Calculated properties

| crystal | space group | system | functional | V/N [Å3/atom] | measured |
|---|---|---|---|---|---|
| Al<sub>2</sub>B<sub>3</sub>N<sub>5</sub> | Cm, #8 | ε<sub>biax</sub> = -1.5% in the (001) plane | PBE | 8.7 | - |
| anatase IrO<sub>2</sub> | - | - | PBEsol | 12.1 | IrO2 (P42/mnm): volume 10.68 Å³/atom (diffraction) |
| Ni<sub>3</sub>PtGeSi<sub>3</sub> | Pm, #6 | +2% uniaxial deformation along [100] | PBEsol | 13.0 | - |
| ordered AlSe<sub>0.5</sub>S<sub>0.5</sub> | R3m, #160 | - | PET-OMAD-S+D3(BJ) (machine-learned potential) | 21.8 | - |
| ZrNbN2 | P-6m2 | -1.5% biaxial strain in the (0001) plane | SevenNet-l3i5 (machine-learned potential) | 11.3 | - |
| ordered Ca<sub>0.5</sub>Sr<sub>0.5</sub>TiO<sub>3</sub> | Amm2, #38 | - | r2SCAN | 11.8 | - |
| AlHf<sub>3</sub>C | Pm-3m, #221 | - | LDA | 16.8 | - |
| LiFePO4 | I-4 | - | PBEsol | 11.9 | LiFePO4 (Pnma): volume 10.39 Å³/atom (293 K, diffraction) |
| β-Si<sub>3</sub>N<sub>4</sub> | P6<sub>3</sub>/m, #176 | ε<sub>biax</sub> = +2.4% in the (0001) plane | PBEsol | 10.9 | unstrained Si3N4 (P63/m): volume 10.42 Å³/atom (diffraction) |
| ordered Mg<sub>0.4</sub>Zn<sub>0.6</sub>O | R3m, #160 | ε<sub>biax</sub> = -1% in the (10-10) plane | rigid-ion Morse (force field) | 11.7 | - |
| layered hexagonal AlN | P63/mmc | - | PBE | 10.0 | AlN (P63mc): volume 10.43 Å³/atom (diffraction) |
| Sn3GeSi | R3m | - | PBE | 30.4 | - |
| Zn<sub>8</sub>YCs | C2/m, #12 | - | PBE | 25.3 | - |
| ordered PtNiGa<sub>1.5</sub>Al<sub>1.5</sub> | Pm, #6 | ε<sub>biax</sub> = +3% in the (001) plane | PBE | 15.9 | - |
| SnCdO<sub>2</sub>Se | P4/mmm, #123 | - | PET-OMat-S (machine-learned potential) | 18.3 | - |
| ordered InP<sub>0.6</sub>Sb<sub>0.4</sub> | I-4m2, #119 | - | SevenNet-0 (machine-learned potential) | 30.3 | - |
| B20 CoSi | P213 | - | PBE | 10.9 | - |
| Al<sub>2</sub>InN<sub>3</sub> | P3m1, #156 | - | PBE | 12.4 | - |
| Mo<sub>3</sub>Fe<sub>5</sub> | Im-3m, #229 | ε<sub>biax</sub> = +2.4% in the (111) plane | EAM (force field) | 13.5 | - |
| BiGeSbTe₄ | No. 119 | - | PBEsol | 31.5 | - |
| RhSi | P2<sub>1</sub>/c, #14 | -3.6% uniaxial deformation along [001] | PET-OMAD-S (machine-learned potential) | 12.7 | unstrained RhSi (P21/c): volume 13.04 Å³/atom (diffraction) |
| Fe3TeO6 | R3 | - | PBEsol | 11.0 | - |
| AlGa<sub>5</sub>N<sub>6</sub> | Cm, #8 | -2.4% uniaxial deformation along [010] | SevenNet-l3i5 (machine-learned potential) | 11.4 | - |
| NbYSe<sub>4</sub> | P-4m2, #115 | - | PBEsol | 23.6 | - |